Computed values

Ca1 Cd2 Sb2 (P-3m1, #164), in the CaMn<sub>2</sub>Sb<sub>2</sub> lattice by DFT (LDA) -> computed band gap 0.29 eV
Al5 As5 P1 Sb1 (Cm, #8) by DFT-PBEsol -> E<sub>form</sub> -0.27 eV atom⁻¹
Ag3 Br4 Cu1 (R-3m, #166) by PET-OMAD-S (machine-learned potential) -> cell volume per atom 21.6 Å³ per atom
Al2 Bi1 O6 Ru1 (R3, #146), pressure: 5 GPa by DFT-PBEsol -> cell volume per atom 10.2 Å³ per atom
orthorhombic tridymite (SiO<sub>2</sub>) (C222<sub>1</sub>, #20), ε<sub>biax</sub> = +1% in the (001) plane by HSE06@PBE -> computed minimum direct energy gap 7.254 eV [experimental value: unstrained SiO2 (P42/mnm): optical gap 8.75 eV (single crystal, 290 K, optical absorption threshold)]
Ba1 Sc2 Si2 (P4mm, #99) by DFT-PBEsol -> computed band gap 0.56 eV
Al2 Co1 Ru1 (P4/mmm, #123) by r²SCAN+rVV10 -> cell volume per atom 12.3 Å³ per atom
3C-SiC (F-43m, #216), under uniaxial strain of -0.75% in the [110] direction by PET-MAD-S 1.6+D3(BJ) (machine-learned potential) -> cell volume per atom 10.2 Å³ per atom [experimental value: unstrained SiC (F-43m): volume 10.35 Å³/atom (diffraction)]
K1 O8 Ru4 (I4/m, #87), under uniaxial strain of -0.5% in the [001] direction by DFT-PBE -> cell volume per atom 12.0 Å³ per atom [experimental value: unstrained K1 O8 Ru4 (I4/m): volume 11.72 Å³/atom (diffraction)]
ordered Ga<sub>0.5</sub>Al<sub>0.5</sub>P (P-4m2, #115) by DFT-PBE -> ρ<sub>calc</sub> 3.157 g/cm3, average distance from each atom to its closest neighbor 2.382 Å, lattice constant a 3.895 Å, cell parameter along the c axis 5.501 Å, ⟨d⟩ from the Ga site to its 4 NNs 2.388 Å
Ba2 La1 O6 Ru1 (C2/m, #12) by DFT (LDA) (remark: doubtful: it includes the strain energy of another functional's geometry) -> relative energy vs. the P-1 polymorph 0.04 meV atom⁻¹
Ag2 Ta1 (I4/mmm, #139), pressure: 9 GPa by optB88-vdW -> cell volume per atom 16.6 Å³ per atom
Se2 W1, ultrathin sheet, strained -0.5% along both in-plane axes by GFN1-xTB (tight binding) -> lowest optical-branch frequency at the BZ center (negative for an imaginary mode) 181.4 cm-1
B1 AlN, pressure: 3 GPa by DFT-r2SCAN (remark: without LO-TO splitting) -> maximum zone-center phonon frequency (no LO-TO splitting) 480 cm-1 [experimental value: AlN (F-43m): highest zone-centre phonon 646 cm⁻¹ (film, infrared spectroscopic ellipsometry)]
TiW (Cmmm), -2% biaxial strain in the (001) plane by r²SCAN+rVV10 -> density of electronic states g(E) within roughly 0.2 eV on either side of the Fermi level 1.301 states/eV per atom, Fermi-surface average of v<sub>F</sub> 4.281 10⁵ m/s
Na2MgCd (P63/mmc) by RPBE -> density of electronic states g(E) within roughly 0.2 eV on either side of the Fermi level 0.536 states/eV per atom
Co3 Fe4 Ni1 (P4/mmm, #123) by DFT-PBE -> lattice constant a 2.857 Å, cell parameter along the c axis 11.28 Å, ρ<sub>calc</sub> 8.275 g/cm3, average distance from each atom to its closest neighbor 2.459 Å
Cd4 S3 Sn1 Te2 (I4mm, #107) by MACE-MPA-0 (machine-learned potential) -> E<sub>form</sub> -0.39 eV atom⁻¹
Cl1 H2 La1 (P6/mmm, #191) by DFT-PBE -> elastic tensor component C<sub>33</sub> 170.4 GPa, elastic tensor component C<sub>44</sub> 0.31 GPa, Poisson's ratio (Hill) 0.357
C1 Cr1 N1 Nb1 (R3m, #160) by PET-OMat-S (machine-learned potential) -> lowest optical-branch frequency at the BZ center (negative for an imaginary mode) 164.2 cm-1
I2 S1 Sb2 Se1 (P2<sub>1</sub>/m, #11), under uniaxial strain of -2.4% in the [001] direction by DFT-r2SCAN (remark: doubtful) -> hole effective mass m<sub>h</sub>* harmonically averaged over directions 1.129 mₑ
Ga2 La1 O6 Y1 (P4/mmm, #123) by DFT-PBE -> computed minimum direct energy gap 3.563 eV
Al8P3As5 (R3m) by RPBE -> computed band gap 1.47 eV
Nb1 O6 Sc1 Sn2 (P4/mmm, #123) by DFT-PBEsol -> E<sub>form</sub> -2.22 eV atom⁻¹